We ran rev-vdW-DF2 on ordered MoS0.5Se0.5Te (P3m1) and found that its ΔE<sub>f</sub> is -0.51 eV/atom.
When hexagonal InV<sub>4</sub>C<sub>2</sub>As (#187) is calculated with HSE06, the ΔE<sub>f</sub> is -0.58 eV/atom.
When Pt2NiCu9 (Cmmm) is calculated with PET-OMat-S (machine-learned potential), the ΔE<sub>f</sub> is -0.09 eV/atom.
We ran HSE06 on Co4P4Se3S (R3) and found that its ΔE<sub>f</sub> is -0.49 eV/atom.
We ran WC on orthorhombic Ga<sub>3</sub>Nb<sub>2</sub>Ti (#65) (remark: doubtful: it includes the strain energy of another functional's geometry) and found that its ΔE<sub>f</sub> is -0.37 eV/atom.
We ran r2SCAN+D3(BJ) on monoclinic InSb<sub>2</sub>Se<sub>4</sub> (#12) (C2/m order with 47% unlike pairs) and found that its ΔE<sub>f</sub> is -0.34 eV/atom.
When rhombohedral InSn<sub>2</sub>N (#160) is calculated with SG4, the ΔE<sub>f</sub> is 0.17 eV/atom.
We ran r2SCAN+D3(BJ) on rhombohedral AgMgCl<sub>3</sub> (#148) (remark: doubtful: it includes the strain energy of another functional's geometry) and found that its ΔE<sub>f</sub> is -1.56 eV/atom.
We ran PBEsol on Ag3TlHfS4 (P-43m) and found that its ΔE<sub>f</sub> is -0.59 eV/atom.
When trigonal W<sub>2</sub>TiO<sub>8</sub> (#164) is calculated with rev-vdW-DF2, the ΔE<sub>f</sub> is -2.46 eV/atom.
We ran SCAN on hexagonal SnGaTi<sub>4</sub> (#187) (remark: doubtful: it includes the strain energy of another functional's geometry) and found that its ΔE<sub>f</sub> is -0.44 eV/atom.
When tetragonal Ga<sub>2</sub>AsBi (#122) is calculated with MACE-MPA-0 (machine-learned potential), the ΔE<sub>f</sub> is -0.13 eV/atom.
We ran r2SCAN on wurtzite InSb and found that its ΔE<sub>f</sub> is -0.23 eV/atom. Experimentally, InSb (cubic, F-43m) has a formation enthalpy of -30.5 kJ/mol (298 K).
When Cu2Pd5 (C2/m) is calculated with MACE-MPA-0 (machine-learned potential), the ΔE<sub>f</sub> is -0.06 eV/atom.
We ran r2SCAN on hexagonal Ni<sub>3</sub>Mo (#194) and found that its ΔE<sub>f</sub> is 0.01 eV/atom.
When Cr2 Mo1 N4 V1 (P-6m2) (P-6m2 ordered phase, 9% dissimilar pairs) is calculated with r2SCAN, the ΔE<sub>f</sub> is -0.67 eV/atom.
When 4H-SiC (started as P63mc) is calculated with r2SCAN, the ΔE<sub>f</sub> is -0.36 eV/atom. Measurements on it find a formation enthalpy of -66.6 kJ/mol (4H).
When tetragonal Ag<sub>2</sub>NiFe (#99) is calculated with r2SCAN (remark: doubtful: it includes the strain energy of another functional's geometry), the ΔE<sub>f</sub> is 0.18 eV/atom.
We ran LDA on hexagonal Sn<sub>2</sub>InPd<sub>3</sub> (#191) (remark: doubtful: it includes the strain energy of another functional's geometry) and found that its ΔE<sub>f</sub> is -0.51 eV/atom.
We ran MACE-MPA-0 (machine-learned potential) on tetragonal Cr<sub>8</sub>VTaHf<sub>2</sub> (#115) and found that its ΔE<sub>f</sub> is -0.07 eV/atom.
We ran PET-OMat-S (machine-learned potential) on tetragonal Pt<sub>3</sub>RhSr<sub>2</sub>Si<sub>4</sub> (#115) and found that its ΔE<sub>f</sub> is -0.91 eV/atom.
When Zn2GaMg (Pmma) is calculated with optB88-vdW (remark: doubtful: it includes the strain energy of another functional's geometry), the ΔE<sub>f</sub> is -0.02 eV/atom.
When orthorhombic PtHf (#51) is calculated with PET-OMat-S (machine-learned potential), the ΔE<sub>f</sub> is -1.01 eV/atom. Measurements on PtHf (Cmcm) find a formation enthalpy of -226 kJ/mol (experimental value quoted from Gachon et al.).
We ran HSE06 on LuCuO2 (R-3m) and found that its ΔE<sub>f</sub> is -2.53 eV/atom.
When orthorhombic NbTa (#25) is calculated with r2SCAN+SOC, the ΔE<sub>f</sub> is 0.00 eV/atom.
We ran r2SCAN-L on tetragonal MnAu<sub>2</sub>GeSe<sub>4</sub> (#121) (remark: doubtful: it includes the strain energy of another functional's geometry) and found that its ΔE<sub>f</sub> is -0.18 eV/atom.
When rhombohedral SnMg<sub>7</sub>O<sub>8</sub> (#166) is calculated with HSE06 (remark: doubtful: it includes the strain energy of another functional's geometry), the ΔE<sub>f</sub> is -2.51 eV/atom.
We ran SevenNet-0 (machine-learned potential) on tetragonal Tl<sub>5</sub>Cu (#123) and found that its ΔE<sub>f</sub> is 0.11 eV/atom.
When triclinic TaScO<sub>4</sub> (#1) is calculated with r2SCAN, the ΔE<sub>f</sub> is -3.47 eV/atom.
When tetragonal AlAgSiS<sub>4</sub> (#82) is calculated with RPA@r2SCAN, the ΔE<sub>f</sub> is -0.95 eV/atom.
When tetragonal AuRhCo (#129) is calculated with MACE-MPA-0 (machine-learned potential), the ΔE<sub>f</sub> is 0.13 eV/atom.
We ran PBEsol on rhombohedral Zn<sub>3</sub>BeS<sub>2</sub>Se<sub>2</sub> (#160) and found that its ΔE<sub>f</sub> is -0.76 eV/atom.